ZrCl2 (P6_3/mmc) / HSE06+D3 / calculated E_gap: 1.32 eV
Cu16Sb2Si7Se23 (P1) / r2SCANh / calculated E_gap: 1.07 eV
Nb2S3 (P-31m) / DFT (r2SCAN) / calculated E_gap: 0.00 eV
Cu2Ti5O11 (P-1) / r2SCANh / calculated E_gap: 2.08 eV
boehmite (AlO(OH)) (Cmc2_1) / hybrid DFT (HSE06) / calculated E_gap: 7.34 eV
orthorhombic Y2TiO5 (Pnma) / hybrid DFT (HSE06) / calculated E_gap: 5.19 eV
CrV3O9 (C2/c) / hybrid DFT (HSE06) / calculated E_gap: 3.09 eV
BeB31ON31 (R3m) / hybrid DFT (HSE06) / calculated E_gap: 5.46 eV
Sr4Zr3Ti3O16 (C2) / hybrid DFT (HSE06) / calculated E_gap: 3.71 eV
Zr4O6(OH)4·H2O (Cc) / hybrid DFT (HSE06) / calculated E_gap: 5.35 eV
K2W2O7 (Cmce) / an optimally tuned hybrid with spin-orbit coupling / calculated E_gap: 6.65 eV
Pa2GeO6 (P-1) / DFT (r2SCAN) / calculated E_gap: 1.73 eV
Ba3Pb2O3 (Cmcm) / hybrid DFT (HSE06) / calculated E_gap: 0.00 eV
CsSiTe2 (C2/m) / hybrid DFT (HSE06) / calculated E_gap: 1.67 eV
CaPb2CdTe2O12 (P-3) / hybrid DFT (HSE06) / calculated E_gap: 2.80 eV
AgIn7Ga24O48 (P1) / hybrid DFT (HSE06) / calculated E_gap: 1.89 eV
CsAlGeO4 (P2_1) / r2SCAN0 / calculated E_gap: 6.78 eV
ScOI (P2_1/c) / hybrid DFT (HSE06) / calculated E_gap: 3.25 eV
Na3SeS2 (P321) / hybrid DFT (HSE06) / calculated E_gap: 1.39 eV
BaSe (P63/mmc) / hybrid DFT (HSE06) / calculated E_gap: 3.02 eV; vs observed: BaSe (Fm-3m): band gap = 3.6 eV
Mg2PBr (Pna2_1) / hybrid DFT (HSE06) / calculated E_gap: 2.81 eV
AlF3 (R-3) / hybrid DFT (HSE06) / calculated E_gap: 9.65 eV; vs observed: AlF3 (R-3c): band gap = 11.0 eV (approximate value)
Ag16Hg7PdGe8S32 (P1) / r2SCANh / calculated E_gap: 1.10 eV
Ni12In6TaTe12 (P2_1) / hybrid DFT (HSE06) / calculated E_gap: 0.00 eV